DFT results

## Hf2MoPt (P4/mmm)
rev-vdW-DF2 results
E_f: -0.7 eV atom⁻¹

## TaRu4Al3 (P4/mmm)
r2SCAN results
mass density: 9.956 g/cm3
mean nearest-neighbour (NN) spacing: 2.613 Å
a: 4.286 Å
c: 6.048 Å
average distance from the Ta site to its 8 nearest neighbors: 2.643 Å

## Na2AgPO4 (I-42m)
B1WC results
calculated Eg (direct): 4.238 eV

## Ca6SnSe2S6 (Fm-3m)
HISS+SOC results
remark: without LO-TO splitting
highest Γ-point phonon frequency: 303 cm-1

## YAlO3 (Imma)
rev-vdW-DF2 results
mean atomic volume: 10 Å^3/atom
expt.: YAlO3 (P63/mmc): volume 12.34 Å³/atom (diffraction)

## A15 V3Sn
r2SCAN results
electronic density of states near the Fermi level (within about 0.4 eV): 1.275 states/eV per atom

## LuGaAl2O6 (R3m)
r2SCAN+D3(BJ) results
calculated Eg (direct): 3.571 eV

## Fe2RuCd3 (P4/mmm)
PBEsol results
remark: without LO-TO splitting
highest Γ-point phonon frequency: 221 cm-1

## Cu2GeS3 (Imm2), +2.4% [001] uniaxial strain, lateral dimensions fixed
PBEsol results
calculated E_gap: 0.0 eV
expt.: unstrained Cu2GeS3 (Cc): band gap 1.59 eV (exciton photoluminescence)

## CsTiO6Cl (P312)
r2SCAN+D3(BJ) results
mean atomic volume: 15 Å^3/atom

## KCuGaBO4 (I-4)
PBEsol+D3(BJ) results
remark: doubtful: it includes the strain energy of another functional's geometry
E_f: -1.7 eV atom⁻¹

## LaAu2ZnGa2 (P-3m1)
SevenNet-0 (machine-learned potential) results
E_f: -0.6 eV atom⁻¹

## YMnCo4 (F-43m)
SevenNet-0 (machine-learned potential) results
softest optical mode frequency at q = 0 (negative if unstable): 99.67 cm-1

## VTl2F4 (I4/mmm), biaxially strained by +2.4% in the (001) plane
r2SCAN results
maximum local spin moment: 2.382 Bohr magnetons
strain-induced change in total energy: 5.864 meV atom⁻¹
average in-plane stress (tensile positive): 2.302 GPa

## Rb4HCl3 (Cmmm), under 8 GPa
PBEsol results
softest optical mode frequency at q = 0 (negative if unstable): -25.64 cm-1
⟨ε∞⟩: 2.840
static refractive index n(0) averaged over directions: 1.685

## AlB2N2P (I-4m2), -1.5% uniaxial strain along [001]
WC results
calculated E_gap: 1.0 eV

## Al4Sb3As (P21)
PET-OMAD-S+D3(BJ) (machine-learned potential) results
Voigt–Reuss–Hill shear modulus: 25.92 GPa
Hill-averaged Young's modulus: 67.63 GPa
maximum phonon frequency at Γ (simulation cell): 327.9 cm-1
enthalpy of mixing ΔH_mix from the Pa-3 end members AlAs and AlSb: 11.47 meV atom⁻¹
Poisson's ratio (Voigt–Reuss–Hill average): 0.305
calculated Vickers hardness (empirical relation): 3.913 GPa

## SrSn2S3 (I4/mmm)
PET-OMAD-S (machine-learned potential) results
softest optical mode frequency at q = 0 (negative if unstable): -55.21 cm-1

## PdIn2 (Fm-3m)
r2SCAN results
remark: without LO-TO splitting
highest Γ-point phonon frequency: 150 cm-1

## MnPd7 (Fm-3m)
r2SCAN results
remark: not the ground state
mean atomic volume: 15 Å^3/atom

## ZnIn2 (I4/mcm)
HSE06 results
softest optical mode frequency at q = 0 (negative if unstable): 51.34 cm-1

## Mo3Co (Pm-3n)
LDA results
magnetization M: 0.2 Bohr magnetons per atom

## TiNi5 (Cmmm), uniaxial strain ε = -3% along [001]
MACE-MPA-0 (machine-learned potential) results
remark: without LO-TO splitting
highest Γ-point phonon frequency: 270 cm-1

## CaMgPd6 (P4/mmm)
PBEsol results
stiffness matrix element C33: 164.5 GPa
stiffness matrix element C44: 64.54 GPa
Poisson's ratio (Voigt–Reuss–Hill average): 0.355
vL (polycrystal): 4.527 km/s
polycrystalline shear wave velocity: 2.146 km/s
Debye temperature ΘD from the average sound velocity: 286.7 K

## CaPbCdO2ICl (Cm)
MACE-MPA-0+D3(BJ) (machine-learned potential) results
Voigt–Reuss–Hill shear modulus: 17.93 GPa
Hill-averaged Young's modulus: 47.13 GPa
maximum phonon frequency at Γ (simulation cell): 488.9 cm-1
enthalpy of mixing ΔH_mix from the Cm end members CaPbCdO2Cl2 and CaPbCdO2I2: 4.684 meV atom⁻¹
Poisson's ratio (Voigt–Reuss–Hill average): 0.314
vL (polycrystal): 3.406 km/s

## GeZr2S3Se3 (P3m1), biaxially strained by -1.5% in the (10-10) plane
HISS results
calculated E_gap: 0.8 eV

## Sc2SSe2 (Immm)
PBEsol results
Debye temperature ΘD from the average sound velocity: 348.2 K

## PtAu2Zn (Cmm2)
HSE06 results
mean atomic volume: 16 Å^3/atom

## LiZn2GaO4 (I-42m)
r2SCAN results
softest optical mode frequency at q = 0 (negative if unstable): 154.4 cm-1

## D022 VPd3 (I4/mmm)
HSE06 results
softest optical mode frequency at q = 0 (negative if unstable): 141.4 cm-1

## Hf3S5Se (Cm)
HSE06+D3(BJ) results
calculated Eg (direct): 1.636 eV
hole eff. mass (directional harmonic avg.): 0.530 mₑ
Voigt–Reuss–Hill shear modulus: 32.60 GPa
Hill-averaged Young's modulus: 78.81 GPa
Poisson's ratio (Voigt–Reuss–Hill average): 0.209
expt.: Hf3S5Se (alloy, P-3m1): band gap 1.73 eV (300 K, optical absorption edge)

## Ta6NiPt3 (Amm2)
mBEEF results
electronic density of states near the Fermi level (within about 0.2 eV): 0.720 states/eV per atom